{"compound": "orthorhombic Cl4Cs2Sn", "space_group": "Aea2, No. 41", "method": "hybrid DFT (HSE06)", "calculated E_g^dir [eV]": 3.54}
{"compound": "BaAuP", "space_group": "Cmcm", "method": "hybrid DFT (HSE06)", "calculated E_g^dir [eV]": 0.22}
{"compound": "cubic Ca3F3N", "space_group": "Pm-3m, No. 221", "method": "hybrid DFT (HSE06)", "calculated E_g^dir [eV]": 3.40}
{"compound": "RbLaTiO4", "space_group": "Pnma", "method": "DFT (r2SCAN)", "calculated E_g^dir [eV]": 4.88}
{"compound": "monoclinic silicon arsenide", "method": "HSE06+D3", "calculated E_g^dir [eV]": 1.25, "volumetric mass density [g/cm³]": 4.04, "energy above the convex hull of competing phases [meV/atom]": -32, "measured": "band gap 1.45 eV (powder, diffuse reflectance), density 3.76 g/cm³"}
{"compound": "Ba2Bi2O5", "space_group": "Pbam", "method": "hybrid DFT (HSE06)", "calculated E_g^dir [eV]": 1.67}
{"compound": "defect chalcopyrite CdGa2S4", "space_group": "I-4", "method": "hybrid DFT (HSE06)", "calculated E_g^dir [eV]": 3.30, "measured": "smallest direct gap 3.25 eV (thiogallate, 300 K, forbidden transition, optical)"}
{"compound": "KHF2", "space_group": "Pnnm", "method": "DFT (r2SCAN)", "calculated E_g^dir [eV]": 7.69}
{"compound": "orthorhombic indium oxychloride", "space_group": "Pmmn, No. 59", "method": "hybrid DFT (HSE06)", "calculated E_g^dir [eV]": 4.27}
{"compound": "monoclinic Cl7Pb2Tl", "space_group": "C2/m, No. 12", "method": "r2SCAN+rVV10", "calculated E_g^dir [eV]": 1.98}
{"compound": "AgAl5S8", "space_group": "C2", "method": "hybrid DFT (HSE06)", "calculated E_g^dir [eV]": 2.94}
{"compound": "2H-YCuO2", "space_group": "P63/mmc", "method": "BEEF-vdW", "calculated E_g^dir [eV]": 2.72}
{"compound": "CuAu-ordered copper aluminium diselenide", "method": "HSE06+D3", "calculated E_g^dir [eV]": 2.09, "volumetric mass density [g/cm³]": 4.93, "energy above the convex hull of competing phases [meV/atom]": 14, "measured": "CuAlSe2 (I-42d): band gap 2.67 eV (295 K); CuAlSe2 (chalcopyrite, I-42d): density 4.7 g/cm³"}
{"compound": "hexagonal La2O3", "space_group": "P-3m1", "method": "hybrid DFT (HSE06)", "calculated E_g^dir [eV]": 5.42, "measured": "La2O3 (C-form, Ia-3): optical gap 5.6 eV (film, onset of strong absorption, UV absorption edge)"}
{"compound": "rhombohedral BTO", "method": "DFT (r2SCAN)", "calculated E_g^dir [eV]": 3.25, "measured": "BaTiO3 (tetragonal, P4mm): smallest direct gap 3.05 eV (single crystal, 298 K, from k^2 extrapolation, optical absorption edge)"}
{"compound": "orthorhombic Cs2O2Sn", "space_group": "Pnma, No. 62", "method": "hybrid DFT (HSE06)", "calculated E_g^dir [eV]": 2.50}
{"compound": "NH4K3I4", "space_group": "I-43m", "method": "r2SCAN+rVV10", "calculated E_g^dir [eV]": 4.05}
{"compound": "monoclinic Ag3Mg2O6Ta", "space_group": "C2/m, No. 12", "method": "hybrid DFT (HSE06)", "calculated E_g^dir [eV]": 2.93}
{"compound": "BaZn2O3", "space_group": "Immm", "method": "hybrid DFT (HSE06)", "calculated E_g^dir [eV]": 3.72}
{"compound": "CdSb2O4", "space_group": "Pbcn", "method": "hybrid DFT (HSE06)", "calculated E_g^dir [eV]": 3.47}
{"compound": "cubic magnesia", "space_group": "Fm-3m, No. 225", "method": "hybrid DFT (HSE06)", "calculated E_g^dir [eV]": 6.54, "measured": "band gap 7.5 eV (rocksalt, direct)"}
{"compound": "trigonal Ag2Cl6Te", "space_group": "P-31m, No. 162", "method": "hybrid DFT (HSE06)", "calculated E_g^dir [eV]": 2.49}
{"compound": "Ba2CuO2I", "space_group": "Pmmn", "method": "hybrid DFT (HSE06)", "calculated E_g^dir [eV]": 3.57}
{"compound": "monoclinic potassium tetrabromozincate", "space_group": "P21/m, No. 11", "method": "hybrid DFT (HSE06)", "calculated E_g^dir [eV]": 4.96}
{"compound": "β-silver aluminum oxide", "method": "hybrid DFT (HSE06)", "calculated E_g^dir [eV]": 2.66}
{"compound": "rhombohedral BiIO6", "space_group": "R3, No. 146", "method": "hybrid DFT (HSE06)", "calculated E_g^dir [eV]": 2.75}
{"compound": "monoclinic ClCrInO4", "space_group": "C2/m, No. 12", "method": "hybrid DFT (HSE06)", "calculated E_g^dir [eV]": 3.59}
{"compound": "Tl2MgF4", "space_group": "I4/mmm", "method": "hybrid DFT (HSE06)", "calculated E_g^dir [eV]": 4.63}
{"compound": "defect chalcopyrite HgGa2Se4", "space_group": "I-4", "method": "hybrid DFT (HSE06)", "calculated E_g^dir [eV]": 1.86, "measured": "smallest direct gap 1.95 eV (thiogallate, 300 K, optical)"}
{"compound": "tetragonal ILa2LuO4", "space_group": "P4/mmm, No. 123", "method": "hybrid DFT (HSE06)", "calculated E_g^dir [eV]": 3.59}
{"compound": "hexagonal GaInO3", "space_group": "P63/mmc, No. 194", "method": "hybrid DFT (HSE06)", "calculated E_g^dir [eV]": 3.58, "measured": "GaInO3 (β-Ga2O3 type, C2/m): band gap 3.3 eV (approximate)"}
{"compound": "monoclinic uranyl selenite", "space_group": "P21/m, No. 11", "method": "hybrid DFT (HSE06)", "calculated E_g^dir [eV]": 4.19}